tetragonal perovskite PbTiO3: theory against experiment

Poisson's ratio
- calculated, PET-OMAD-S (machine-learned potential): 0.262
- calculated, r²SCAN: 0.25
- calculated, GGA-PBEsol: 0.259
- calculated, GGA-PBE: 0.251
- calculated, MACE-MPA-0 (machine-learned potential): 0.263
- calculated, PBE+U: 0.24
- calculated, LDA: 0.267
- calculated, rev-vdW-DF2: 0.252
- calculated, PET-MAD-S 1.6+D3(BJ) (machine-learned potential): 0.251
- experiment: 0.2 (tetragonal perovskite)

C44
- calculated, PET-OMAD-S (machine-learned potential): 54.01 GPa
- calculated, PBE+U: 36.65 GPa
- calculated, GGA-PBE: 34.12 GPa
- calculated, r²SCAN: 51.3 GPa
- calculated, PET-MAD-S 1.6+D3(BJ) (machine-learned potential): 56.55 GPa
- calculated, MACE-MPA-0 (machine-learned potential): 32.95 GPa
- calculated, LDA: 62.59 GPa
- calculated, rev-vdW-DF2: 58.13 GPa
- calculated, GGA-PBEsol: 56.51 GPa
- experiment: 65 GPa (perovskite, 300 K, Brillouin scattering)
- experiment: 69 GPa (tetragonal)
- experiment: 71 GPa (single crystal, Brillouin scattering)

Lattice constant c
- calculated, LDA: 4.054 Å
- calculated, GGA-PBE: 4.761 Å
- calculated, MS2: 4.264 Å
- calculated, r2SCAN+rVV10: 4.209 Å
- calculated, PBE0: 4.667 Å
- calculated, SCAN: 4.415 Å
- calculated, LAK: 4.748 Å
- calculated, r2SCANh: 4.491 Å
- calculated, rVV10: 4.51 Å
- calculated, HSE: 4.68 Å
- calculated, revPBE+D3: 4.251 Å
- calculated, GGA-PBEsol: 4.194 Å
- calculated, HSE06+D3: 4.137 Å
- calculated, r²SCAN: 4.364 Å
- experiment: 4.147 Å (tetragonal)
- experiment: 4.151 Å (tetragonal)
- experiment: 4.143 Å (tetragonal perovskite)
- experiment: 4.157 Å (295 K, experimental ambient value quoted from Joseph et al.)